{"compound": "Bi2Ir2SSe", "space_group": "P21", "method": "r²SCAN", "formation enthalpy [eV atom⁻¹]": -0.33}
{"compound": "AlB", "space_group": "R3m", "method": "HISS", "N(E) within ~0.2 eV of EF [states/eV per atom]": 0.157, "average Fermi velocity [10⁵ m/s]": 13.85}
{"compound": "zinc blende CGe", "space_group": "F-43m", "method": "PBEsol", "average volume per atom [A^3/atom]": 11.9}
{"compound": "F3Li3MoSe3", "space_group": "R3", "method": "r²SCAN", "average volume per atom [A^3/atom]": 16.8}
{"compound": "LiVOsSn", "space_group": "F-43m", "method": "HSE06", "calculated Eg [eV]": 0.82}
{"compound": "AgRhS2", "space_group": "P-3m1", "method": "HSE06", "calculated direct band gap [eV]": 1.312}
{"compound": "CuO3Si", "space_group": "Pmma", "system": "+1.5% uniaxial strain along [010]", "method": "r²SCAN+D3(BJ)", "remark": "not the ground state", "magnetization M [Bohr magnetons per atom]": 0.20}
{"compound": "IrPd3Zn4", "space_group": "P4/mmm", "method": "WC", "N(E) within ~0.2 eV of EF [states/eV per atom]": 0.262}
{"compound": "LuN3W", "space_group": "P21/m", "method": "PBEsol", "remark": "doubtful", "static k value": 20.3}
{"compound": "Ba3LaY3O9", "space_group": "R3", "method": "HISS+SOC", "calculated direct band gap [eV]": 5.697}
{"compound": "BrCl3Sn", "space_group": "Pmn21", "system": "at 1.5 GPa", "method": "PET-OMat-S+D3(BJ) (machine-learned potential)", "remark": "without LO-TO splitting", "highest phonon wavenumber at q = 0 (without LO–TO splitting) [1/cm]": 374}
{"compound": "Al4As3GaN2", "space_group": "R3m", "method": "HSE06", "N(E) within ~0.2 eV of EF [states/eV per atom]": 0.026}
{"compound": "MoPd10Ta", "space_group": "C2/m", "method": "HSE06", "average volume per atom [A^3/atom]": 15.0}
{"compound": "Mg2Sn4Te2SSe3", "space_group": "Cm", "method": "PBEsol", "isotropic shear modulus μ (Hill approximation) [GPa]": 24.93, "Young's modulus (Voigt–Reuss–Hill average) [GPa]": 64.36, "Poisson's ratio (Hill)": 0.291, "aggregate compressional wave velocity VP [km s⁻¹]": 3.876, "polycrystalline transverse sound velocity [km s⁻¹]": 2.104, "Debye temperature from elastic constants [K]": 236.7}
{"compound": "CaSnO3", "space_group": "Cmcm", "method": "r²SCAN", "isotropic shear modulus μ (Hill approximation) [GPa]": 79.03, "Young's modulus (Voigt–Reuss–Hill average) [GPa]": 201.7, "highest Γ-point phonon frequency of the simulation cell [1/cm]": 695.1, "Poisson's ratio (Hill)": 0.276, "aggregate compressional wave velocity VP [km s⁻¹]": 6.750, "polycrystalline transverse sound velocity [km s⁻¹]": 3.756, "experimental value": "CaSnO3 (Pnma): shear modulus 88 GPa (powder, ultrasonic interferometry); CaSnO3 (orthorhombic, Pnma): longitudinal speed of sound 6.97 km/s (polycrystal); CaSnO3 (perovskite structure, Pnma): transverse speed of sound 3.87 km/s (polycrystal)"}
{"compound": "Li2TaBiO6", "space_group": "R3", "system": "+1% biaxial strain in the (0001) plane", "method": "PBEsol", "static k value": 32.8}
{"compound": "GeSi3Ta2", "space_group": "Cm", "method": "MACE-MPA-0 (machine-learned potential)", "remark": "without LO-TO splitting", "highest phonon wavenumber at q = 0 (without LO–TO splitting) [1/cm]": 314}
{"compound": "AlReSn", "space_group": "I4mm", "method": "PBEsol", "incompressibility [GPa]": 179}
{"compound": "AgCd4Ga2NaSe8", "space_group": "Pm", "method": "MACE-MPA-0+D3(BJ) (machine-learned potential)", "formation enthalpy [eV atom⁻¹]": -0.61}
{"compound": "Al5Rh", "space_group": "I4/mcm", "method": "r²SCAN+SOC", "average volume per atom [A^3/atom]": 16.4}
{"compound": "La2AlInO6", "space_group": "R-3", "method": "r²SCAN", "calculated direct band gap [eV]": 5.044}
{"compound": "wurtzite AlN", "method": "PET-MAD-S 1.6 (machine-learned potential)", "average volume per atom [A^3/atom]": 10.4, "experimental value": "volume 10.43 Å³/atom (diffraction)"}
{"compound": "Cd2HgS2Te", "space_group": "P3m1", "method": "HSE06", "elastic stiffness c33 [GPa]": 86.76, "elastic stiffness c44 [GPa]": 14.00, "Poisson's ratio (Hill)": 0.349, "aggregate compressional wave velocity VP [km s⁻¹]": 3.489, "polycrystalline transverse sound velocity [km s⁻¹]": 1.679, "Debye temperature from elastic constants [K]": 183.6}
{"compound": "antifluorite CMg2", "system": "+2.25% biaxial strain in the (110) plane, other dimensions held", "method": "HSE06", "calculated Eg [eV]": 1.31}
{"compound": "CuGe2PdSr", "space_group": "I-4m2", "system": "at 16 GPa", "method": "r²SCAN", "lowest q = 0 optical phonon frequency ν_opt (minus sign if imaginary) [1/cm]": 70.00}
{"compound": "KNa2LaI6", "space_group": "R3", "system": "+1% biaxial strain in the (0001) plane", "method": "r²SCAN", "ΔE vs. the undeformed cell [meV atom⁻¹]": 0.494, "mean in-plane normal stress in the tension-positive convention [GPa]": 0.181}
{"compound": "AsGa3P2", "space_group": "P3m1", "system": "+1.5% biaxial strain in the (0001) plane", "method": "r²SCAN-L", "calculated Eg [eV]": 1.27}
{"compound": "Br3I2LiTl4", "space_group": "C2/m", "method": "r²SCAN", "average volume per atom [A^3/atom]": 37.1}
{"compound": "CrMn3Ru4", "space_group": "Im-3m", "method": "PBEsol+DMFT", "largest screened d-shell local moment in the paramagnetic phase [Bohr magnetons]": 3.046, "largest instantaneous d-shell moment m_inst [Bohr magnetons]": 3.341}
{"compound": "C6HfNbTa4", "space_group": "P3m1", "method": "r²SCAN", "calculated Eg [eV]": 0.00}
{"compound": "CdO4Sn3", "space_group": "Amm2", "method": "r²SCAN+rVV10", "lattice parameter a [Å]": 3.866, "b-axis lattice constant [Å]": 7.466, "cell parameter along the c axis [Å]": 9.290, "ρ [g/cm^3]": 6.597, "mean nearest-neighbour (NN) spacing [Å]": 2.163}
{"compound": "KRb3Sr4Bi4", "space_group": "I4mm", "system": "+1.2% biaxial strain in the (001) plane", "method": "r²SCAN", "average volume per atom [A^3/atom]": 48.2}